First-principles data

With DFT (r2SCAN), we obtain for YTa2O5N (#62) a shear modulus μ of 98 GPa and a Young's modulus of elasticity of 252 GPa.
Measurements on NaBa4B3N6 (Im-3m) find a volume of 17.72 Å³/atom (diffraction). With r2SCAN+rVV10, we obtain for NaBa4B3N6 (#229) a volume per atom of 17 Å³ per atom.
With DFT (r2SCAN), we obtain for ZrNbGe (#129) a heat of formation of -0.8 eV/atom.
With r2SCAN+U, we obtain for NiTi11O24 (Pmmm) a volume per atom of 10 Å³ per atom.
Calculations on FeSi22O44(PO4) (#1) with DFT (r2SCAN) (remark: the magnetic order is undecided) yield a largest site-resolved magnetic moment of 3.74 μB.
Calculations on HoPt (#63) with DFT (r2SCAN) yield a bulk modulus of 116 GPa.
Calculations on NbNi6Si(2 1 1) (#221) (spin polarization neglected) with DFT-PBEsol yield a surface formation energy of 2.5 J/m^2.
Calculations on LaNbNi2Si2 (#187) with DFT (r2SCAN) yield a shear modulus μ of 78 GPa and a Young's modulus of elasticity of 197 GPa.
With DFT (r2SCAN), we obtain for LuY4Co4Al3 (#63) a density of 5.92 g/cm³, a decomposition energy (negative if stable) of 37 meV per atom, an atomization energy per atom of 4.50 eV/atom and an electronic DOS g(EF) of 0.62 per eV per atom.
With DFT (r2SCAN), we obtain for SrCo2Ni3 (#191) a density of 7.21 g/cm³ and an atomization energy per atom of 4.06 eV/atom.
With DFT (r2SCAN), we obtain for Ta2SiB3(0 1 0) (#63) (remark: on the second side of (010), next to Si) a dissociative chemisorption energy of H2O with fragments on neighbouring sites at the r²SCAN level of -0.46 eV.
Calculations on the (221) surface of Ag2CdSiTe3Se (Cm) with r2SCAN+rVV10 yield a CBM depth below vacuum (semi-local functional) of 4.43 eV and an ionisation potential from a semi-local functional of 5.21 eV.
Calculations on SrPbMo2O8(0 0 1) (#82) with r2SCAN+rVV10 yield a surface formation energy of 0.6 J/m^2.
With RPBE, we obtain for Ni4O3(0 0 1) (#10) a H adsorption energy (RPBE) of -0.27 eV, an OH adsorption energy (RPBE) of 0.71 eV and a ΔE(*H) − ΔE(*OH) (GGA-RPBE) of -0.98 eV.
With vdW-DF-cx, we obtain for a (0 0 1)-oriented surface of HfTe3 (hafnium tritelluride) (#11) a workfunction of 5.0 eV.
When BaGe4O9 (hexagonal) is measured, the density is 5.09 g/cm³. Calculations on BaGe4O9 (barium tetragermanate) (#5) (spin polarization neglected) with DFT (r2SCAN) yield a density of 5.20 g/cm³ and an atomization energy per atom of 5.15 eV/atom.
Calculations on Mo3Co2Si3 (Cmcm) with DFT (r2SCAN) yield a largest site-resolved magnetic moment of 0.66 μB, a μ_0M_s of 0.16 T, an absolute DOS spin polarization at EF of 44 % and an energy of the lowest non-ferromagnetic order relative to the ferromagnetic state of 12 meV per magnetic atom.
With r2SCAN+rVV10, we obtain for TlVO3 (thallium(I) metavanadate) (#11) a volume per atom of 16 Å³ per atom.
With r2SCAN+rVV10, we obtain for MgSnN2 (Fd-3m) a magnetic moment of 0.0 Bohr magnetons per atom.
Calculations on TlAlHf2O7 (#63) with r2SCAN+rVV10 yield a density of 9.70 g/cm³ and an atomization energy per atom of 6.56 eV/atom.
Calculations on CsTbMnS3 (#63) with r2SCAN+rVV10 (remark: 4f moments left out) yield a largest site-resolved magnetic moment of 4.00 μB, a μ_0M_s of 0.00 T and an energy of the lowest non-ferromagnetic order relative to the ferromagnetic state of -85 meV per magnetic atom.
With DFT (r2SCAN), we obtain for Mg3B2O2 (R-3m) a density of 3.16 g/cm³, a decomposition energy (negative if stable) of 61 meV per atom, an atomization energy per atom of 5.03 eV/atom and an electronic DOS g(EF) of 0.08 per eV per atom.
With r2SCAN+rVV10, we obtain for Sc3TaC3 (#160) a volume per atom of 14 Å³ per atom.
In experiments on LiAlSiO4 (Pna21), the volume is 11.54 Å³/atom (diffraction). Calculations on LiAlSiO4 (#7) with DFT (r2SCAN) yield a volume per atom of 12 Å³ per atom.
With DFT-PBEsol, we obtain for VSiAs (#62) a shear modulus μ of 126 GPa and a Young's modulus of elasticity of 299 GPa.
With DFT (r2SCAN), we obtain for Ag3Al2C (P63/mmc) a density of 7.32 g/cm³, a decomposition energy (negative if stable) of 131 meV per atom, an atomization energy per atom of 3.89 eV/atom and an electronic DOS g(EF) of 0.26 per eV per atom.
With DFT (r2SCAN), we obtain for Ag3Au2Zn2(0001) (#166) a surface formation energy of 0.8 J/m^2.
With r2SCAN+rVV10, we obtain for Tl2CdGeTe4(1 0 0) (#121) a surface formation energy of 0.3 J/m^2.
Calculations on Co4Ge3Si (#146) with DFT (r2SCAN) yield a magnetic moment of 0.0 Bohr magnetons per atom.
With DFT (r2SCAN), we obtain for Ti2W7N10 (I4/mmm) a shear modulus μ of 226 GPa and a Young's modulus of elasticity of 556 GPa.
With HSEsol, we obtain for TlAg13In7Ga7O28 (#143) a computed band gap including spin-orbit coupling of 1.67 eV, a density of 7.57 g/cm³ and a decomposition energy (negative if stable) of 73 meV per atom.
With DFT (r2SCAN), we obtain for MgNi4As2(1 1 0) (#136) (spin polarization neglected) a surface formation energy of 1.3 J/m^2.